DFT results

| formula | symmetry | system | functional | result | observed |
|---|---|---|---|---|---|
| AuSbSSe | Amm2 | at 0.5 GPa | CHGNet 0.3.0 (machine-learned potential) | mean atomic volume 22.3 Å³ per atom | - |
| MoNi | #123 | - | MACE-MPA-0 (machine-learned potential) | lowest ω_opt(Γ) (< 0 if imaginary) 98.07 1/cm | - |
| TaNbO5 | #10 | (001)-plane biaxial strain: +1.5% | PBEsol | CBM effective mass 1.20 mₑ | - |
| fluorite terbium dioxide | - | - | PBE | mean atomic volume 12.7 Å³ per atom | volume 11.85 Å³/atom (diffraction) |
| TiMo2TaS8 | #25 | - | rVV10 | N(E) within ~0.4 eV of E_F 0.514 states/eV per atom | - |
| PbSi2 | P3m1 | - | PBEsol | N(E) within ~0.2 eV of E_F 0.114 states/eV per atom; G_Hill 32.06 GPa; polycrystalline Young's modulus (Hill) 81.01 GPa; elastic modulus C11 102.3 GPa; elastic modulus C12 36.96 GPa; elastic modulus C13 30.05 GPa | - |
| LiSbHf2O6 | #121 | at p = 4 GPa | HSE06@PBE | calculated min. direct gap 2.730 eV | - |
| Hf2AlN3 | #71 | at p = 12 GPa | r²SCAN | N(E) within ~0.2 eV of E_F 0.207 states/eV per atom | - |